We ran PBE+U on Ti2O3 (R-3m) (remark: doubtful: it relaxed to a cell whose proportions differ from the given one's by over 8%) and found that its volume is 22.6 Å³ per atom. In the lab, Ti2O3 (R-3c) shows a volume of 10.53 Å³/atom (diffraction).
When Ga2InAs3 (P3m1, #156) is calculated with PBE, the bulk modulus is 55 GPa.
We ran PBE on AsTe (Fm-3m, #225) (-1% biaxial strain in the (001) plane) and found that its density of states within about 0.2 eV of the Fermi level is 0.508 states/eV per atom and its mean Fermi velocity is 15.10 10⁵ m/s.
We ran PBEsol+D3 on InB2As3 (P-6m2, #187) and found that its density of states within about 0.4 eV of the Fermi level is 0.298 states/eV per atom.
We ran LDA on ordered Ge0.5Si2.5N4 (Pm, #6) (-1.6% biaxial strain in the (010) plane) (remark: doubtful) and found that its energy relative to the unstrained cell is 9.480 meV/atom.
When ordered W0.25Mo0.75Te2 (Imm2, #44) is calculated with rev-vdW-DF2, the longest distance from Te to its first shell of neighbours is 2.736 Å.
When H2MnFeO4 (Pmc21, #26) is calculated with WC, the calculated band gap is 0.00 eV.
We ran PBE on Ga12NiHo4 (Im-3m, #229) and found that its lattice constant a is 8.571 Å.
When alpha-sodium metavanadate (C2/c, #15) (+2% biaxial strain in the (001) plane) is calculated with PET-MAD-S 1.6 (machine-learned potential), the energy relative to the unstrained cell is 1.979 meV/atom and the mean in-plane stress, positive in tension is 1.095 GPa.
When InAgO3 (R3m, #160) is calculated with PBEsol, the density is 7.002 g/cm³, the mean distance to the nearest neighbour is 2.052 Å, the lattice constant a is 3.595 Å and the mean distance from the Ag site to its 5 nearest neighbours is 2.052 Å.
We ran optB86b-vdW on a sheet of WMoSe4 and found that its hole mass (harmonic mean over directions) is 0.544 m_e.
We ran PBE on HgPbSeTe (P4/mmm, #123) (at 4 GPa) and found that its calculated band gap is 0.00 eV.
We ran PBEsol on Ga4PAs2Sb (R3m, #160) (+3% biaxial strain in the (0001) plane, other dimensions held) and found that its energy relative to the unstrained cell is 19.36 meV/atom and its mean in-plane stress, positive in tension is 4.235 GPa.
We ran TPSS on HfN (hafnium nitride) (P63/mmc, #194) (+3% biaxial strain in the (0001) plane) (remark: doubtful: the k-mesh, or the interpolation on it, may be too coarse) and found that its density of states within about 0.2 eV of the Fermi level is 0.242 states/eV per atom and its mean Fermi velocity is 5.236 10⁵ m/s.
We ran r2SCAN on 8H-ZnS (P63mc) (+3% uniaxial strain along [0001]) and found that its static permittivity is 8.7. As measured, unstrained ZnS (phase not stated) has a static permittivity of 8.3 (300 K).
We ran r2SCAN on anatase titanium dioxide (remark: without LO-TO splitting) and found that its top optical phonon is 631 cm⁻¹. As measured, TiO2 (I41/amd) has a highest zone-centre phonon of 639 cm⁻¹ (anatase, powder, Raman).
When ordered Hf0.75Ti0.25O2 (I-42m, #121) is calculated with PBEsol, the calculated band gap is 3.44 eV.
When Ba2AlTaO6 (barium aluminum tantalate) (P4/mmm, #123) (-2% biaxial strain in the (001) plane) is calculated with PBEsol (remark: doubtful), the mean electron mass is 0.40 electron masses.
We ran SCAN on LaB6 (lanthanum hexaboride) (Pm-3m, #221) and found that its volume is 10.2 Å³ per atom. When it is measured, the volume is 10.26 Å³/atom (diffraction).
We ran vdW-DF-C09 on 1T-hafnium diselenide (remark: without LO-TO splitting) and found that its top optical phonon is 219 cm⁻¹.
When Ta2ScLaO8 (Cm, #8) (-2% uniaxial strain along [100]) is calculated with PBEsol, the longest distance from Ta to its first shell of neighbours is 2.133 Å and the mean transverse strain is 0.385 %.
When α-SnO (P4/nmm) (+3% biaxial strain in the (001) plane, other dimensions held) is calculated with rev-vdW-DF2, the energy relative to the unstrained cell is 15.47 meV/atom and the mean in-plane stress, positive in tension is 4.582 GPa.
We ran LDA (VWN) on SnHfS2Se2 (P2/m, #10) (+3% biaxial strain in the (100) plane) and found that its calculated band gap is 0.00 eV.
We ran PBEsol on ordered Rb0.5Li0.5F (C2/c, #15) and found that its shortest distance from Li to its first shell of neighbours is 1.805 Å and its longest distance from Li to its first shell of neighbours is 1.880 Å.
When Al6NiCoRu (Imm2, #44) is calculated with r2SCAN, the volume is 15.4 Å³ per atom.
We ran WC on SnGe5N8 (F-43m) and found that its hole mass (harmonic mean over directions) is 0.955 m_e.
When Zn2MgO3 (P-3m1, #164) (+4.5% biaxial strain in the (0001) plane, other dimensions held) is calculated with rigid-ion Morse (force field), the energy relative to the unstrained cell is 45.11 meV/atom and the mean in-plane stress, positive in tension is 15.59 GPa.
When PtVSSe3 (Pm, #6) is calculated with r2SCAN+rVV10, the largest spin moment on one atom is 1.284 μB.
When MgCdZn2Te4 (Cm) (+2.25% biaxial strain in the (001) plane, other dimensions held) is calculated with PBE, the hole mass (harmonic mean over directions) is 0.213 m_e and the mean in-plane stress, positive in tension is 1.779 GPa.
We ran PET-OMat-S (machine-learned potential) on ordered Sc0.625In0.375N (Pmm2, #25) (+2.4% uniaxial strain along [010], other dimensions held) and found that its energy relative to the unstrained cell is 5.833 meV/atom and its uniaxial stress, positive in tension is 6.148 GPa.
When Rb2Te (rubidium telluride) (Fm-3m, #225) (on the lattice of K2Te) is calculated with PET-OMat-S (machine-learned potential), the longitudinal speed of sound in a polycrystal is 2.761 km/s, the transverse speed of sound in a polycrystal is 1.265 km/s and the elastic Debye temperature is 118.0 K.
We ran r2SCAN on 2H-SnS2 (P-3m1) (remark: doubtful: it includes the strain energy of another functional's geometry) and found that its energy relative to the Fd-3m structure is -1.02 meV/atom.